When TiNbRu4Al2 [P4/mmm] ((001) biaxial strain, ε = -1%) is calculated with r2SCAN, the mean atomic volume is 14.1 A^3/atom.

We ran PET-OMAD-S+D3(BJ) (machine-learned potential) on Al2PAs [R3m] and found that its elastic tensor component C44 is 33.53 GPa.

When GaInAsSb [P3m1] is calculated with PBE, the volumetric mass density is 5.305 g/cc, the mean distance to the closest neighbouring atom is 2.595 Å, the cell length a is 4.373 Å, the unit-cell edge length c is 7.206 Å and the mean In-site bond distance (CN = 4) is 2.731 Å.

When Cd3HgZn2S6 [P3m1] is calculated with PBE, the volumetric mass density is 4.929 g/cc, the mean distance to the closest neighbouring atom is 2.464 Å, the cell length a is 4.073 Å, the unit-cell edge length c is 20.18 Å and the mean S-site bond distance (CN = 4) is 2.507 Å.

We ran optB88-vdW on Mo4S7Se [P3m1] (under 1 GPa) and found that its conduction-band effective mass is 0.63 mₑ.

When CsYTi2O6 [P4/mmm] is calculated with SevenNet-0 (machine-learned potential), the wavenumber of the lowest-lying optical phonon at the Brillouin zone centre (negative if imaginary) is -241.8 cm⁻¹.

When a two-dimensional structure of Bi2Te2Se (in-plane strain: +0.8%, biaxial) is calculated with PBEsol, the E(ε) − E(0) is 0.909 meV per atom and the mean normal membrane stress (tension positive) is 0.602 N/m.

When HfSSe [C2/m] (sheared by +3.6% between the [010] and [100] axes) is calculated with PBE+D3(BJ), the wavenumber of the lowest-lying optical phonon at the Brillouin zone centre (negative if imaginary) is 55.05 cm⁻¹.

We ran PET-OMat-S (machine-learned potential) on Ba2TiSnO6 [Fm-3m] (+0.8% biaxial strain in the (001) plane) and found that its E(ε) − E(0) is 1.450 meV per atom and its average in-plane normal stress (+ tensile, − compressive) is 2.091 GPa.

We ran PBE+D3(BJ) on mercury(II) oxide [P3221] (+1.5% uniaxial strain parallel to [1-100]) and found that its E(ε) − E(0) is 0.422 meV per atom and its uniaxial stress (tension positive) is 0.543 GPa.

We ran PBE on Ca3PbF8 [Cmmm] ((001) biaxial strain, ε = +1.5%) and found that its distance from lead to the furthest atom in its first coordination sphere is 2.567 Å and its out-of-plane strain normal to (001) is -1.465 %.

When ScIn3N4 [Pm-3m] ((001) biaxial strain, ε = -3%) is calculated with MACE-MPA-0+D3(BJ) (machine-learned potential), the wavenumber of the lowest-lying optical phonon at the Brillouin zone centre (negative if imaginary) is 10.41 cm⁻¹.

When fluorite-type PtAl2 [Fm-3m] is calculated with r2SCAN, the compression modulus is 142 GPa.

When Ni3Co3Al2 [P-6m2] is calculated with PBEsol, the volumetric mass density is 7.662 g/cc, the mean distance to the closest neighbouring atom is 2.474 Å, the cell length a is 4.988 Å, the unit-cell edge length c is 4.091 Å and the mean Ni-site bond distance (CN = 12) is 2.497 Å.

We ran AM05 on WMo [Cmmm] (+0.8% uniaxial strain parallel to [001]) and found that its density of electronic states g(E) within roughly 0.2 eV on either side of the Fermi level is 0.536 states/eV per atom, its average band velocity magnitude at EF is 7.870 10⁵ m/s, its E(ε) − E(0) is 1.148 meV per atom and its uniaxial stress (tension positive) is 2.806 GPa.

We ran r2SCAN on Mn4Se3Te [Pmm2] (-3.6% uniaxial strain parallel to [100]) and found that its calculated smallest direct gap is 0.435 eV.

We ran HSE06@PBE on SnGeSiO6 [P2] and found that its calculated band gap is 4.94 eV.

We ran Stillinger-Weber (force field) on 4H-zinc sulphide [P63mc] ((0001) biaxial strain, ε = -2.25%) (remark: without LO-TO splitting) and found that its maximum zone-center phonon frequency (no LO-TO splitting) is 484 cm⁻¹. Experiment gives unstrained ZnS (F-43m) a highest zone-centre phonon of 278 cm⁻¹ (at 16 K, by Raman scattering).

When MgTaNbO6 [P-421m] (-1.6% uniaxial strain parallel to [001]) is calculated with r2SCAN, the mean ε_trans is 0.482 %.

We ran PBE+D3(BJ) on Re4Se5Te3 [P3m1] and found that its density of electronic states g(E) within roughly 0.4 eV on either side of the Fermi level is 0.795 states/eV per atom, its electron spin polarization in an energy window around EF is 8.38 % and its largest atomic spin magnetic moment is 0.396 μ_B.

When K4SbNbO6 [P3] is calculated with PBE, the wavenumber of the lowest-lying optical phonon at the Brillouin zone centre (negative if imaginary) is 52.79 cm⁻¹.

When K2Zn3N2Te [P6/mmm] is calculated with BLYP, the mean atomic volume is 26.7 A^3/atom.

When VCo2NiSi8 [P4/mmm] (under 4 GPa) is calculated with PBEsol, the calculated band gap is 0.00 eV.

When Mo6CaS8 [R-3] (-0.8% uniaxial strain parallel to [0001]) is calculated with GFN1-xTB (tight binding), the density of electronic states g(E) within roughly 0.4 eV on either side of the Fermi level is 0.560 states/eV per atom, the E(ε) − E(0) is 0.609 meV per atom and the uniaxial stress (tension positive) is -1.299 GPa.